Simulation summary

## tetragonal YPaO₄ in I4₁/amd, neutral interstitial Li atom, periodic cell with 24 atoms
HSEsol results
computed widest gap near the Fermi level: 4.709 eV
computed gap between filled and empty levels: 0.000 eV

## SiO2 in P6222
GGA-PBE results
electron effective mass: 0.51 electron masses
experiment: SiO2 (amorphous): electron mass = 0.5 m_e (film, tunnelling effective mass, thermally grown thin oxide, Fowler-Nordheim tunnelling)

## monoclinic CaMgH₄(100) surface in P2₁/m, 11.5 Å thick film
DFT-LDA results
electron affinity: 3.11 eV

## tetragonal SrAgCoAs₂ in P4/nmm
GGA-PBE results
remark: without LO-TO splitting
highest zone-center phonon: 250 cm⁻¹

## zinc blende mercury(II) selenide
GGA-PBEsol results
lattice constant a: 6.140 Å
experiment: a = 6.085 Å (zincblende, 293 K)

## WMo in Cmmm
GGA-PBE results
remark: doubtful: it includes the strain energy of another functional's geometry
formation energy: 0.01 eV per atom

## monoclinic InGa₃P₂As₂ in Pm
GGA-PBEsol results
computed band gap: 0.54 eV

## tetragonal YPtZn(110) surface in I4mm, 9.9 Å thick film
revPBE results
computed band gap: 0.00 eV

## trigonal NbMo₂ in P3̄m1
SevenNet-0 (machine-learned potential) results
formation energy: -0.18 eV per atom

## VW2NbS8 in Pmm2, neutral S vacancy (site 3 of 4), 24-atom cell
HSE results
largest spin moment on one atom: 1.227 μB

## AlVC2 in R3m, (11-20) surface, 6.5 Å film
GGA-PBEsol results
mean distance to the nearest neighbour: 1.862 Å
distance between the film's outermost nuclei: 5.035 Å
shortest distance between two atoms: 1.776 Å

## MoPt2-type VNi₂(010) surface, 8.8 Å thick film
revPBE results
density of states within about 0.2 eV of the Fermi level: 1.253 states/eV per atom

## monoclinic ordered W₀.₅Mo₀.₅Se₂ in C2/m, two-dimensional (2D) nanosheet, 1-layer
vdW-DF-C09 results
electron affinity: 4.05 eV

## cubic ferrosoferric oxide, Mn incorporated on the Fe sublattice (6-fold site), on 1 of 12 sublattice sites
GGA-PBEsol results
lattice constant a: 8.246 Å
mean distance from the doped site to its 6 nearest neighbours: 1.930 Å
change in volume per atom: -0.754 %

## pyrite palladium diselenide
vdW-DF-cx results
density of states within about 0.4 eV of the Fermi level: 0.568 states/eV per atom

## monoclinic MoW₂S₆ in Cm, two-dimensional (2D) nanosheet, layer count 2
GGA-PBE results
hole mass (harmonic mean over directions): 1.101 m_e